DFT results

[PET-MAD-S 1.6 (machine-learned potential)] Sn2AsTe in R3m, (11-20) surface, 4.1 Å film: surface energy σ = 0.27 J/m²
[r2SCAN+D3(BJ)-ATM] orthorhombic Sc3TiN4 in Cmmm, orthorhombic, neutral N monovacancy (next to 4 Sc and 2 Ti), pure-element reservoirs, 32-atom supercell: ΔEf = 4.18 eV
[DFT-LDA] AuIn2 in I4/mcm: cell volume per atom = 21.0 Å^3/atom; vs experimental value: AuIn2 (Fm-3m): volume 22.91 Å³/atom (diffraction)
[DFT-LDA] monoclinic Mg2ZrTiN4 in P2/m, monoclinic, neutral N monovacancy (next to 3 Mg, 1 Ti and 2 Zr), pure-element reservoirs, 48-atom supercell (remark: doubtful: it includes the strain energy of another functional's geometry): ΔEf = 3.41 eV
[DFT (PBEsol)] hexagonal ZrNb2N3 in P-6m2, hexagonal, C-for-N substitution (site 1 of 3), site fraction 1/24: substitutional energy = 1.63 eV
[DSH] rhombohedral MgMnC2O6 in R-3, rhombohedral: computed widest band gap in the vicinity of the Fermi level = 8.425 eV, computed highest occupied to lowest unoccupied eigenvalue gap = 8.425 eV, maximum local spin moment = 4.698 μB
[HSE06 hybrid DFT] L12 Ni3Fe: mean density of states in a window of roughly ±0.4 eV centred on EF = 0.211 states/eV per atom, spin polarisation in the vicinity of the Fermi level = 9.77 %, maximum local spin moment = 3.569 μB; vs experimental value: ordered moment 3.1 μB (single crystal, for Fe, 300 K, atomically ordered, neutron scattering)
[r2SCAN meta-GGA] Sc2FePt in P4/mmm, (110) surface, 11.2 Å film: mean nearest-neighbour distance = 2.669 Å, geometric slab thickness excluding atomic radii = 9.610 Å, minimum interatomic distance = 2.591 Å
[HSE06 hybrid DFT] K2H2VOF5 in C2/c, Mn substituting for V, 1 in 4: substitutional energy = 2.68 eV
[DFT (PBEsol)] orthorhombic BaMgAg in Pnma, orthorhombic, In-for-Mg substitution, site fraction 1/8: mean density of states in a window of roughly ±0.4 eV centred on EF = 0.666 states/eV per atom
[HSE06 hybrid DFT] orthorhombic ScInTe3 in Cmc21, orthorhombic, isolated sheet, 2-layer slab: computed min. direct gap = 1.390 eV, directional harmonic mean hole mass ⟨1/mh*⟩⁻¹ = 0.233 m0
[PET-MAD-S 1.6 (machine-learned potential)] monoclinic Au2Ag7Ga2 in C2/m, monoclinic: bulk modulus K = 84 GPa